HSE12s gives the (110) surface of CsO (Cmce) (13.3 Å film) a calculated E_g of 2.04 eV.

optPBE-vdW gives the monoclinic Ga3Co7(110) surface (No. 12) (7.6 Å film) a work function φ of 4.76 eV.

GGA-PBEsol predicts that an atomically thin sheet of trigonal ZrP2O6F2 (No. 164) (2 layers) has a valence band maximum below the vacuum level of 7.66 eV.

HSE predicts that a Hf_Zr center in tetragonal ZrTi2CrN4 (No. 123) (1 in 4) has a total spin moment per cell of 8.066 μB and a largest local magnetic moment (spin contribution) of 2.646 μB.

HSE gives the monoclinic V2Sc2O7(010) surface (No. 12) (13.3 Å film) (remark: doubtful) a valence band maximum below the vacuum level of 4.61 eV.

HISS predicts that the tetragonal In5Hf4Mg(101) surface (No. 123) (12.2 Å film) has a calculated E_g of 0.00 eV.

r2SCAN+rVV10 gives tetragonal Ni3Ir (No. 123) a density of states within about 0.4 eV of the Fermi energy of 1.204 states/eV per atom, a spin polarization ratio near the Fermi energy of -40.28 % and a largest local magnetic moment (spin contribution) of 0.813 μB.

DFT-LDA predicts that an atomically thin sheet of monoclinic MoW3S8 (No. 6) (1 layer) has a calculated E_g of 1.74 eV. As measured, Mo0.25W0.75S2 (alloy, P63/mmc) has a band gap of 2.27 eV (1 layer, 300 K, scanning tunnelling spectroscopy).